First-principles data

We ran r²SCAN on full-Heusler SnTiRu2 and found that its modulus of elasticity in shear is 123 GPa and its tensile modulus is 312 GPa.
We ran r2SCAN+U on brannerite-type zinc metavanadate [#12] and found that its enthalpy of formation is -2.20 eV/atom.
Experimentally, IrSbAs (P21/c) has a density of 11.04 g/cm³ (arsenopyrite, 298 K). When IrSbAs [P21/c] is calculated with r²SCAN, the D_calc is 10.76 g/cm3 and the cohesive energy is 4.60 eV/atom.
We ran r²SCAN on ScMgCsF6 [#74] and found that its average volume per atom is 16.4 A^3/atom.
When C15 Pt2Tm is calculated with PBE, the modulus of elasticity in shear is 75 GPa and the tensile modulus is 196 GPa.
When CsFeTiO4 [P321] (transition: Néel) is calculated with r2SCAN+U fit to orders, the Curie-Weiss temperature from energy mapping is -1241 K, the spin-wave bandwidth (total-energy mapping method) is 122 meV and the spin-wave speed c from a spin model fitted to the energies of magnetic orderings is 43.3 km/s.
When Pb2(SO4)(S2O3) [Cm] is calculated with PBE, the enthalpy of formation is -1.22 eV/atom.
We ran r²SCAN on Pd2RuCo2 [#139] and found that its net magnetic moment μ is 0.00 μB/atom.
We ran r²SCAN on Fe2CoPt [P4/mmm] and found that its theoretical bandgap is 0.00 eV.
When Sr2MnBi2 [P-6m2] is calculated with r²SCAN, the D_calc is 6.18 g/cm3, the decomposition energy (negative if stable) is 162 meV atom⁻¹, the cohesive energy is 2.95 eV/atom and the total DOS at the Fermi energy is 0.28 per eV per atom.
When PdCa2Sb [#225] is calculated with r2SCAN+rVV10, the net magnetic moment μ is 0.00 μB/atom.
We ran r2SCAN linear response, Monte Carlo on Fe2GeSe5 [#5] (transition: Néel) and found that its T_N (linear response) is 626 K.
When FeCo2LiS4 [#5] is calculated with r²SCAN, the enthalpy of formation is -0.71 eV/atom.
We ran PBE on FeCu4S5 [#44] and found that its net magnetic moment μ is 0.00 μB/atom.
When Y2CaSe4 [#122] is calculated with PBE, the enthalpy of formation is -1.90 eV/atom.
We ran r2SCAN+rVV10 on ZnRh2O4 [Fd-3m] and found that its net magnetic moment μ is 0.00 μB/atom.
We ran r2SCAN+rVV10 on YH2Br [#166] and found that its average volume per atom is 15.6 A^3/atom.
When VSCl2 [Imm2] is calculated with r2SCAN+U+rVV10, the net magnetic moment μ is 0.00 μB/atom.
We ran r2SCANh on sodium manganese(III) oxide [#15] and found that its enthalpy of formation is -2.04 eV/atom.
When Rb2Be3C4N8 [#5] is calculated with r²SCAN, the D_calc is 2.41 g/cm3 and the cohesive energy is 5.39 eV/atom.
Experimentally, InSb2S4Cl (C2/m) has a band gap of 1.8 eV (UV-vis diffuse reflectance). When InSb2S4Cl [#12] is calculated with HSE06, the theoretical lowest direct bandgap is 2.25 eV.
When Be20Co2Mo [#227] is calculated with r²SCAN, the net magnetic moment μ is 0.00 μB/atom.
When AgMoF8 [I-4m2] is calculated with HSE06, the net magnetic moment μ is 0.00 μB/atom.
We ran HSEsol on ScTlFr2Cl6 [#225] and found that its theoretical lowest direct bandgap is 4.61 eV, its theoretical band gap including spin-orbit coupling is 4.47 eV, its D_calc is 4.53 g/cm3 and its decomposition energy (negative if stable) is 0 meV atom⁻¹.
We ran r2SCAN+rVV10 on Ca2FeCoB2 [P-4m2] and found that its average volume per atom is 17.4 A^3/atom.
When Ga2BeMn4Ti [#166] is calculated with r²SCAN (remark: the magnetic order is undecided), the net magnetic moment μ is 1.41 μB/atom.
When MoCaN2 [#187] (spin-restricted) is calculated with r²SCAN, the D_calc is 6.09 g/cm3, the cohesive energy is 5.38 eV/atom and the total DOS at the Fermi energy is 0.01 per eV per atom.
When lutetium oxide chloride [#129] (spin-restricted) is calculated with HSE06+D3, the theoretical lowest direct bandgap is 6.66 eV and the D_calc is 8.05 g/cm3.
We ran PBE on Re2Mo2W3C7 [#5] and found that its average volume per atom is 10.3 A^3/atom.
We ran PBE on Hf4Y2O11 [#1] and found that its enthalpy of formation is -3.48 eV/atom.
When YCa3H9 [#221] is calculated with PBE, the net magnetic moment μ is 0.00 μB/atom.
When V3Cu2Cl8 [#166] is calculated with constrained RPA (on PBEsol's bands without spin), the on-site Coulomb repulsion U in the frontier d bands from constrained RPA is 3.1 eV, the Hund's exchange J_H of the frontier d bands from constrained RPA is 0.38 eV, the cRPA U/W ratio of the frontier d bands is 2.55 and the interionic electron-transfer cost normalised to the hopping-induced spread of the orbitals is 3.40.